* MoAsI in Pnma, at 2 GPa: LDA density of states N(E) averaged over approximately E$_{F}$ ± 0.4 eV 0.572 states/eV per atom
* WMoO6 in Cmmm, at 15 GPa: GGA-PBEsol calculated lowest direct bandgap 0.287 eV
* ordered AlSe$_{0.5}$S$_{0.5}$ in P3m1, +1.5% biaxial strain in the (0001) plane: PBE+D3(BJ) electron effective mass m* 0.50 mₑ
* cadmoselite (CdSe): r²SCAN+D4 relative energy (rocksalt phase = 0) -80.57 meV per atom
* La2ScAlSe6 in P4/mmm: GGA-PBEsol electron effective mass m* 0.35 mₑ
* Li$_{4}$OI$_{2}$, two-dimensional structure, +0.75% biaxial strain in its plane: MS2 calculated band-gap energy 4.94 eV
* Au$_{2}$AlSn in P-6m2, -1.5% uniaxial strain along [0001]: revPBE softest optical mode frequency at q = 0 (negative if unstable) 45.04 cm-1
* β-MnO$_{2}$ in P4$_{2}$/mnm: GGA-PBEsol (remark: not the ground state; doubtful) density of states N(E) averaged over approximately E$_{F}$ ± 0.2 eV 0.180 states/eV per atom, spin polarization near E$_{F}$ 35.45 %
* CsICl$_{2}$ in R-3m: SevenNet-0 (machine-learned potential) (remark: doubtful: it relaxed to a cell whose proportions differ from the given one's by over 8%) formation enthalpy -1.24 eV atom⁻¹ [measured: formation enthalpy -511 kJ/mol (powder, reaction calorimetry with aqueous silver nitrate)]
* ZnCl$_{2}$ in R-3m: vdW-DF-C09 (remark: without LO-TO splitting) top zone-centre optical mode 263 cm-1
* VNbO4 in I-4m2: optB88-vdW net spin moment 0.31 μB/atom
* SnSe$_{2}$ in P4$_{2}$/mnm: GGA-PBEsol (remark: without LO-TO splitting) top zone-centre optical mode 204 cm-1
* W4As3Te2I3 in Pm, on the lattice of W4As3Te2Br3: r²SCAN+rVV10 calculated band-gap energy 0.00 eV
* ZrSi5C6 in P3m1: GFN1-xTB (tight binding) softest optical mode frequency at q = 0 (negative if unstable) 43.95 cm-1
* ordered AlP$_{0.75}$As$_{0.25}$ in Amm2, +2% biaxial strain in the (001) plane: HSE06@PBE calculated band-gap energy 2.00 eV
* LiNbSe3 in R-3c: PET-MAD-S 1.6 (machine-learned potential) V/N 22.6 Å³/atom